Task: estimate the DFT-PBE result for MgGeO$_3$ (Cm).
Answer: lattice parameter a 12.70 Å, length of lattice vector b 3.005 Å, lattice constant c 6.060 Å, crystal density 4.284 g cm⁻³, mean nearest-neighbor separation 1.847 Å and conventional unit cell angle β 103.7 °
As measured, MgGeO3 (ilmenite, R-3) has a density of 4.97 g/cm³.

Task: estimate the TPSS result for thortveitite-type In2Ge2O7 (C2/m) (+2% uniaxial strain along [010], other dimensions held).
Answer: hole effective mass (harmonic mean over directions) 1.322 mₑ

Q: What does DFT-PBEsol give for NaTl-type CdLi (Fd$\bar{3}$m)?
A: The lattice parameter a is 6.598 Å, the crystal density is 5.520 g cm⁻³ and the mean nearest-neighbor separation is 2.857 Å.
Experiment gives it a = 6.703 Å (cubic).

Task: estimate the WC result for NiFe (C2/m) (-1.6% uniaxial strain along [001]).
Answer: net magnetic moment μ 1.62 μB per atom
When unstrained NiFe (alloy, Fm-3m) is measured, the saturation moment per atom is 1.64 μB (magnetic induction).

Q: What does PET-MAD-S 1.6 (machine-learned potential) give for gallium aluminum antimonide (Ga$_2$AlSb$_3$) (P3m1) (+1% biaxial strain in the (10-10) plane)?
A: The lowest zone-centre optic mode frequency (negative when imaginary) is 30.54 cm⁻¹.

Task: estimate the LDA+SOC result for Ge$_2$N$_2$O (Cmc2$_1$) (-1.5% uniaxial strain along [001], other dimensions held).
Answer: electron effective mass m* 0.33 mₑ

Q: What does DFT-r2SCAN give for lutetium aluminum hafnium oxide (LuAlHfO$_5$) (Amm2)?
A: The average volume per atom is 13.0 Å3/atom.

Task: estimate the DFT-r2SCAN result for silver copper sulfide (AgCuS) (Cmcm).
Answer: longest center-to-vertex distance in the Cu coordination polyhedron 2.280 Å

Task: estimate the PET-OMat-S (machine-learned potential) result for stannite Cu2CdSnSe4 (I-42m).
Answer: E$_f$ -0.37 eV/atom

Q: What does DFT-PBE give for chromium silicide (CrSi) (F$\bar{4}$3m)?
A: The theoretical band gap is 0.00 eV.
In experiments on CrSi (P213), the band gap is 0 eV (metallic, no gap).

Q: What does PET-OMat-S (machine-learned potential) give for yttrium zinc oxide (Y$_2$ZnO$_4$) (R3m) (-3% biaxial strain in the (11-20) plane)?
A: The average volume per atom is 14.3 Å3/atom.

Q: What does DFT-PBE give for cesium lead chloride (CsPbCl$_3$) (Amm2)?
A: The theoretical band gap is 2.39 eV.

Task: estimate the rev-vdW-DF2 result for Cd2AsBr (P-6m2).
Answer: theoretical band gap 0.00 eV

Task: estimate the r²SCAN+D3(BJ)-ATM+SOC result for a 2D sheet of CaHBr.
Answer: VBM depth below vacuum 7.12 eV

Q: What does rev-vdW-DF2 give for ordered W$_{0.25}$Mo$_{0.75}$Te$_2$ (Imm2) (-2.4% uniaxial strain along [010])?
A: The lattice parameter a is 3.543 Å, the length of lattice vector b is 27.46 Å, the lattice constant c is 6.137 Å, the crystal density is 8.301 g cm⁻³, the mean nearest-neighbor separation is 2.730 Å and the smallest first-neighbour distance of tungsten is 2.731 Å.

Q: What does DFT-PBEsol give for titanium iron germanide (TiFe$_3$Ge$_8$) (C222)?
A: The net magnetic moment μ is 0.19 μB per atom.